Benchmark for Na6PbO5 (I4mm)

Lattice constant a
- calculated, GGA-PBE: 7.824 Å
- measured: 7.707 Å (diffraction)

Lattice constant c
- calculated, GGA-PBE: 5.635 Å
- measured: 5.545 Å (diffraction)

Volume
- calculated, GGA-PBE: 14.31 Å³/atom
- calculated, MACE-MPA-0 (machine-learned potential): 14.34 Å³/atom
- calculated, PET-OMAD-S+D3(BJ) (machine-learned potential): 13.39 Å³/atom
- calculated, HSE: 13.69 Å³/atom
- calculated, r²SCAN: 13.68 Å³/atom
- calculated, WC: 14.07 Å³/atom
- measured: 13.72 Å³/atom (diffraction)